CuMn5Pt6 (space group C2/m, #12) by GGA-PBEsol (remark: not the ground state) -> cell volume per atom 14.2 Å³/atom
L12 Au3Cu, +1% (111) biaxial strain by GGA-PBEsol -> cell volume per atom 16.0 Å³/atom; vs measured: unstrained Au3Cu (Pm-3m): volume 17.07 Å³/atom (diffraction)
C4H7BrINTe2 (space group Cc, #9), pressurized to 3 GPa by r²SCAN+D4 -> cell volume per atom 13.7 Å³/atom
MoTiV2 (space group Immm, #71) by HSE -> cell volume per atom 14.5 Å³/atom
Y3RhAgPdGa3 (space group P-6), -1.5% uniaxial strain along [11-20] by CHGNet 0.3.0 (machine-learned potential) -> cell volume per atom 20.4 Å³/atom
CuCo2Al3 (space group I4/mmm) by EAM (force field) -> cell volume per atom 13.2 Å³/atom
Fe8GaN4 (space group I4/m, #87) by MACE-MPA-0 (machine-learned potential) -> cell volume per atom 9.6 Å³/atom
Ag5AsSc (space group P4/mmm, #123), -1% (001) biaxial strain by GGA-PBEsol -> cell volume per atom 18.5 Å³/atom
P3SSc4 (space group Cmmm, #65) by DFT-LDA -> cell volume per atom 17.4 Å³/atom
Sn3U (space group Pm-3m, #221) by MACE-MPA-0 (machine-learned potential) (remark: not the ground state) -> cell volume per atom 25.2 Å³/atom; vs measured: volume 24.49 Å³/atom (diffraction)
TiMo2Pt2Al4 (space group C222), at 4 GPa by r²SCAN -> cell volume per atom 15.0 Å³/atom
BaBiFeLaO6 (space group Cm, #8) by GGA-PBEsol -> cell volume per atom 14.0 Å³/atom
CH7N7O4 (space group Pc, #7), pressurized to 2 GPa by r²SCAN+D3(BJ) -> cell volume per atom 8.2 Å³/atom; vs measured: CH7N7O4 (Pc) at ambient pressure: volume 9.59 Å³/atom (293 K, diffraction)
2H-copper aluminum dioxide, ε_[11-20] = +1.6%, uniaxial by vdW-DF-C09 -> cell volume per atom 10.1 Å³/atom; vs measured: unstrained CuAlO2 (P63/mmc): volume 9.99 Å³/atom (diffraction)
Ca2Ni3Ga (space group R-3m) by BEEF-vdW -> cell volume per atom 16.9 Å³/atom
Pt5S8Se2 (space group P-3m1, #164), pressurized to 1 GPa by r²SCAN+D3(BJ) -> cell volume per atom 18.4 Å³/atom
Ga8S3Se4Te (space group P3m1, #156), -1.6% (0001) biaxial strain by rev-vdW-DF2 -> cell volume per atom 23.9 Å³/atom
CoGeNiSi (space group Pm, #6) by r²SCAN -> cell volume per atom 12.4 Å³/atom
SrRuO3 (space group Imma) by MACE-MPA-0 (machine-learned potential) -> cell volume per atom 12.6 Å³/atom; vs measured: SrRuO3 (Pnma): volume 12.08 Å³/atom (diffraction)
magnesium carbodiimide (MgCN2) (space group I-42d, #122) by PET-OMAD-S (machine-learned potential) -> cell volume per atom 13.8 Å³/atom
Al3LaMg4 (space group P4/mmm, #123) by HSE -> cell volume per atom 24.1 Å³/atom
RuSe4 (space group C2/m) by vdW-DF2 -> cell volume per atom 24.6 Å³/atom
CoGe2Hf2NiSi2 (space group Pm, #6), Pm chemical order, 75% hetero-pairs by r²SCAN -> cell volume per atom 14.7 Å³/atom
STeW (space group P63mc, #186) by optB88-vdW -> cell volume per atom 22.2 Å³/atom